[r2SCAN] Li2Ca2MgSn2Te6 [R-3m, rhombohedral]: electronic permittivity by r2SCAN = 9.45
[r2SCAN+rVV10] CsY2AgSe4 [Cmcm]: shear modulus = 24 GPa, Young's modulus = 62 GPa
[HSE06] CaYMnNbO6 [Pc]: computed least direct gap = 3.35 eV, computed band gap with spin-orbit coupling = 3.35 eV
[r2SCAN] LiBeSb [P6_3mc, hexagonal]: volume = 17 Å³ per atom [measured: volume = 16.78 Å³/atom (diffraction)]
[r2SCAN] Zr4Cu4In3Sn [P-43m]: shear modulus = 67 GPa, Young's modulus = 167 GPa
[HSE06] ilmenite-type calcium stannate: computed band gap = 4.8 eV [measured: band gap = 4.4 eV (powder, optical absorption)]
[r2SCAN, against HSE06's band edges] GaAl3As4 [P6_3mc, hexagonal], substitutional Ge on the As site: defect's acceptor level, above the valence-band top = 0.18 eV, defect's deepest level, from the nearer band edge = 0.18 eV, peak energy of the acceptor's emission = 1.55 eV, defect's classical barrier to capture = 5.35 eV
[r2SCAN] Hf3V6C8 [P-31m, trigonal], ISPIN = 1: computed band gap = 0.0 eV